DFT results

| formula | symmetry | system | theory | calculated band gap [eV] | experimental value |
|---|---|---|---|---|---|
| Au3 Cu1 | Pm-3m | +1% equibiaxial strain in (110) | PBEsol | 0.00 | unstrained Au3 Cu1 (ordered L1_2, Pm-3m): band gap = 0 eV (metallic, no gap) |
| Co2 Ni5 Pd1 Pt1 | P1 | - | HSE06 | 0.00 | - |
| Ge1 S7 Sb4 | P-3m1 | -0.75% equibiaxial strain in (0001) | HSE06 | 0.78 | - |
| Co1 Sb1 Ti2 | P2_1/m | in the Zr2CoSb lattice | HISS | 0.00 | - |
| Co3 Ir1 N1 | Pm-3m | - | HSE06 | 0.00 | - |
| FeCo4Pt | P6/mmm | +4.5% shear strain between [0001] and [11-20] | PBEsol+DMFT | 0.00 | - |
| Ta6MoW4Ru | Imm2 | - | PBEsol | 0.00 | - |
| Co1 Ni8 Pt2 | C2/m | -0.5% equibiaxial strain in (010) | PBEsol | 0.00 | - |
| Cu4 Gd1 Sc1 | P2_1/m | - | HSE06 | 0.00 | - |
| Fe1 Ni2 Pt3 | P1 | P1 configuration | HSE06 | 0.00 | - |
| Ag1 Ga1 S2 | P3m1 | uniaxial strain ε = +3% along [11-20] | HISS | 1.86 | unstrained Ag1 Ga1 S2 (I-42d): band gap = 2.7 eV |
| DyAgCu4 | F-43m | -1% biaxial strain in the (111) plane | HSE06 | 0.00 | - |
| Hg1 In3 Sr1 | I4mm | - | r2SCAN | 0.00 | - |
| Ag2 Al1 Ga1 Se4 | I-4 | -1.6% equibiaxial strain in (001) | r2SCAN | 1.29 | - |
| Au1 C2 V5 | Immm | - | HSE06 | 0.00 | - |
| C3H12AlN | R3m | +1.2% equibiaxial strain in (11-20) | LDA | 5.01 | - |
| Ga1 In3 S1 Se2 Te1 | P2/m | applied [100]–[010] shear of +0.75% | HSE06+D3 | 1.19 | - |
| Pt7In | Fm-3m | - | PBEsol+SOC | 0.00 | - |
| Bi2 Cl1 La1 O4 | P4/mmm | - | r2SCAN | 1.65 | Bi2 Cl1 La1 O4 (P21/c): band gap = 2.79 eV (powder, optical absorption edge) |
| inverse spinel MgFe2O4 | Imma | - | PBEsol | 0.00 | - |
| cubic perovskite CsMnCl3 | - | - | HSE06 | 5.28 | - |
| Al7 Co1 Cu4 | Cmm2 | - | PBEsol | 0.00 | - |
| Cd1 Sb2 | Pa-3 | - | TPSS | 0.00 | - |
| O3 Sc2 | C2/m | applied [001]–[010] shear of +2.4% | PBEsol | 3.78 | unstrained O3 Sc2 (Ia-3): band gap = 5.9 eV (single crystal) |